DFT-r2SCAN predicts that the (01-12) face of rhombohedral Hf₃N (No. 167) has a WF of 3.83 eV. PBE0 gives HfSiO4 (I41/amd) (remark: without LO-TO splitting) a highest optical phonon frequency at Γ of 1030 1/cm. Experiment gives HfSiO4 (I41/amd) a highest zone-centre phonon of 1018 cm⁻¹ (Raman spectroscopy). r2SCAN, for the best-conducting or the mean polarisation predicts that orthorhombic Ti₃MgN₄ (No. 65) (remark: above a zero of ε1 at 1.88 eV that is too damped to count) has an energy of the lowest-lying plasmon mode for the most conducting or the mean polarization of 11.71 eV. DFT-HSE06 gives tetragonal In₃Ru (No. 136) a calculated direct band gap of 1.08 eV and a bandgap calculated with spin–orbit coupling (SOC) of 0.56 eV.